Simulation summary

With DFT (r2SCAN), we obtain for MgAlRhO4 (Imma, no. 74) an electronic dielectric permittivity εel (r2SCAN meta-GGA) of 4.45.

With DFT (r2SCAN), we obtain for Ag2BeSiTe4 (I-4, no. 82) an electronic dielectric permittivity εel (r2SCAN meta-GGA) of 9.06.

Calculations on MgSc(CN2)N (R3m, no. 160) with DFT (r2SCAN) yield an electronic dielectric permittivity εel (r2SCAN meta-GGA) of 4.84.

With DFT (r2SCAN), we obtain for AgMg2InTe4 (I-42m, no. 121) an electronic dielectric permittivity εel (r2SCAN meta-GGA) of 6.65.

With DFT (r2SCAN), we obtain for WSi2N4 (P-6m2) an electronic dielectric permittivity εel (r2SCAN meta-GGA) of 6.03.

With DFT (r2SCAN), we obtain for Ba2PbTi4SnO12 (Pmm2, no. 25) an electronic dielectric permittivity εel (r2SCAN meta-GGA) of 5.79.

Calculations on Sr2AuScO4 (Imma) with DFT (r2SCAN) yield an electronic dielectric permittivity εel (r2SCAN meta-GGA) of 4.23.

With DFT (r2SCAN), we obtain for Ag3AsS4 (Pmn21, no. 31) an electronic dielectric permittivity εel (r2SCAN meta-GGA) of 7.45.

With DFT (r2SCAN), we obtain for CsAsTeO6 (P312, no. 149) an electronic dielectric permittivity εel (r2SCAN meta-GGA) of 2.94.

Calculations on scheelite-type BaMoO4 with DFT (r2SCAN) yield an electronic dielectric permittivity εel (r2SCAN meta-GGA) of 3.38.

Calculations on YBiO4 (C2/c, no. 15) with DFT (r2SCAN) yield an electronic dielectric permittivity εel (r2SCAN meta-GGA) of 5.65.

Calculations on MgTiSb2F12 (P3, no. 143) with DFT (r2SCAN) yield an electronic dielectric permittivity εel (r2SCAN meta-GGA) of 2.56.

With DFT (r2SCAN), we obtain for NH4In4IBr4 (P21/m, no. 11) an electronic dielectric permittivity εel (r2SCAN meta-GGA) of 6.09.

Calculations on Bi2O3 (Pbca, no. 61) with DFT (r2SCAN) yield an electronic dielectric permittivity εel (r2SCAN meta-GGA) of 5.47.

With DFT (r2SCAN), we obtain for Li2CdBr4 (Cmmm, no. 65) an electronic dielectric permittivity εel (r2SCAN meta-GGA) of 3.53.

With DFT (r2SCAN), we obtain for AgCl (P63/mmc) an electronic dielectric permittivity εel (r2SCAN meta-GGA) of 3.73. When AgCl (Fm-3m) is measured, the electronic permittivity is 4.